Computed values

CoTiSi (space group Pnma), same cell size and shape as ScCoSi by PBE → average nearest-neighbour interatomic distance 2.451 Å, average of the 16 shortest interatomic distances from the Ti site 2.985 Å
nevskite (BiSe) (space group P-3m1), -0.8% biaxial strain in the (0001) plane by PBE+D3(BJ) → V/N 28.8 A^3/atom; vs expt.: unstrained BiSe (Fm-3m): volume = 26.87 Å³/atom (diffraction)
BiHfSrNaO6 (space group F-43m) by PBE0 → computed smallest direct gap 4.005 eV
Ti2BiKO6 (space group P4/mmm), pressure: 2.5 GPa by r2SCAN → computed E_g 2.26 eV; vs expt.: K0.5Bi0.5TiO3 (alloy, P4mm) at ambient pressure: optical gap = 3.01 eV (ceramic, direct, UV-visible)
Al3As2Sb (space group Imm2), [100] axis strained uniaxially by +0.8% by PBEsol → lowest Γ-point phonon frequency excluding acoustic modes (imaginary reported as negative) 71.66 cm⁻¹
Pt4S3Se3Te2 (space group Pm) by rSCAN (remark: doubtful) → density of states within about 0.4 eV of the Fermi energy 0.215 states/eV per atom
ReO3-type tungstic oxide by PBE → polycrystalline transverse sound velocity 4.311 km s⁻¹, θ_D from the mean sound velocity 595.2 K; vs expt.: WO3 (phase not stated): Debye temperature = 380 K (1 to 55 K, calorimetric, heat capacity)
Bi2Te3 (bismuth(III) telluride), 2D sheet, biaxial in-plane strain ε = +1.5% by PBE (remark: without LO-TO splitting) → top zone-centre optical mode 137 cm⁻¹
rhombohedral antimony triiodide (space group R-3), pressure: 8 GPa by HSE06@PBE → computed E_g 2.15 eV; vs expt.: SbI3 (R-3) at ambient pressure: band gap = 2.3 eV
Ga4InN5 (space group R-3m), -1% biaxial strain in the (0001) plane by PBEsol (remark: doubtful) → orientationally averaged effective hole mass (harmonic average) 0.616 m₀
ScMn6Sn3Si3 (space group P-6m2), +1.2% biaxial strain in the (0001) plane by PBEsol → density of states within about 0.4 eV of the Fermi energy 0.596 states/eV per atom, spin polarisation near the Fermi level 6.39 %, largest atomic spin magnetic moment 2.072 Bohr magnetons, ΔE vs. the undeformed cell 3.564 meV per atom, average in-plane normal stress (+ tensile, − compressive) 3.402 GPa
MoSSe, sheet, -2% biaxial strain in its plane by PBE0@PBE → CBM depth below vacuum 3.20 eV
Bi2O2Se (bismuth oxyselenide) (space group I4/mmm), [001] axis strained uniaxially by +0.75% by PBE → lowest Γ-point phonon frequency excluding acoustic modes (imaginary reported as negative) 21.84 cm⁻¹
ordered NbAs0.25P0.75 (space group Pmm2) by LDA (remark: doubtful: it includes the strain energy of another functional's geometry) → E_f -1.02 eV/atom
Sn3CuAu2 (space group R-3c), pressure: 1.5 GPa by r2SCAN (remark: doubtful: the average over energy may be far from the value at the Fermi level itself, and can even change the other way) → density of states within about 0.4 eV of the Fermi energy 0.328 states/eV per atom
Ni3Pd3CoMn (space group P-4m2), -1.5% isotropic strain within the (100) plane by PET-OMat-S (machine-learned potential) → ΔE vs. the undeformed cell 3.295 meV per atom, average in-plane normal stress (+ tensile, − compressive) -2.825 GPa
Ruddlesden-Popper barium orthostannate, -2.4% isotropic strain within the (001) plane by vdW-DF-C09 (remark: without LO-TO splitting) → top zone-centre optical mode 713 cm⁻¹
SnAl2SrO6 (space group I-42m) by PBE0@PBE → computed E_g 3.13 eV
Ge2Ga2Se5 (space group P-3m1) by LDA → V/N 20.7 A^3/atom
PbSi4Ge5 (space group I-4m2), -2% isotropic strain within the (001) plane by PET-OMAD-S (machine-learned potential) → V/N 22.5 A^3/atom
SnHfPb2O6 (space group P4/mmm), pressure: 15 GPa by PET-OMAD-S (machine-learned potential) → V/N 12.7 A^3/atom
GeSe (germanium monoselenide) (space group Cmcm), same cell size and shape as SnSe by rev-vdW-DF2 → average nearest-neighbour interatomic distance 2.500 Å, average of the 5 shortest interatomic distances from the Ge site 2.915 Å
GaBP2 (space group P3m1) by WC (remark: doubtful: the gap is so narrow that the bands may be inverted) → orientationally averaged effective hole mass (harmonic average) 0.319 m₀
Al2InBP4 (space group P3m1) by PET-MAD-S 1.6 (machine-learned potential) → E_f -0.30 eV/atom